Calculated properties

Crystal & Symmetry & System & Functional & Remark & Result & expt. \\
\hline
Ga3Al3AsP5 & Cm & - & DFT (PBEsol) & - & average bond length from As to its 4 closest atoms 2.429 Å; average bond length from P to its 4 closest atoms 2.367 Å & - \\
monoclinic YNbO$_4$ & P2/c, #13 & - & DFT-LDA & - & electron band mass 1.86 m_0 & - \\
jacobsite (MnFe$_2$O$_4$) & - & - & LDA (VWN) & not the ground state & computed electronic band gap 0.00 eV & MnFe2O4 (Fd-3m): band gap 1.5 eV (nanostructure, 6 nm, diffuse reflectance) \\
trigonal ZnSiN$_2$ & P3m1, #156 & (11$\bar{2}$0) surface plane, 4.6 Å thick film & PBE0@PBE & - & ionization energy 6.97 eV & - \\
rhombohedral Li$_2$ZrWO$_6$ & R3, #146 & vanadium on the W site, substitution level 1/4 & BLYP & doubtful: it includes the strain energy of another functional's geometry & ΔE$_{sub}$ 2.14 eV & - \\
BiSb3Se2Te4 & P1 & neutral Sb vacancy (site 2 of 3), 30-atom cell & PBE+D3(BJ) & - & mean outward displacement of first-shell atoms from the defect site -0.036 Å; largest displacement of a host atom 0.185 Å & - \\
orthorhombic GeSiO$_4$ & Cmmm, #65 & Ga on the Si site, substitution level 1/4 & DFT (PBEsol) & - & lattice parameter a 6.158 Å; cell parameter along the b axis 6.160 Å; c-axis lattice parameter 2.822 Å; avg. dopant–NN distance (6 neighbors) 1.939 Å; volume change per atom 3.471 % & - \\
cubic Sc$_4$Co$_7$Ge$_6$ & Im$\bar{3}$m, #229 & neutral Ge vacancy, 34 atoms per supercell, pure elements as reference & PET-OMat-S (machine-learned potential) & - & E$_f$ 2.85 eV & - \\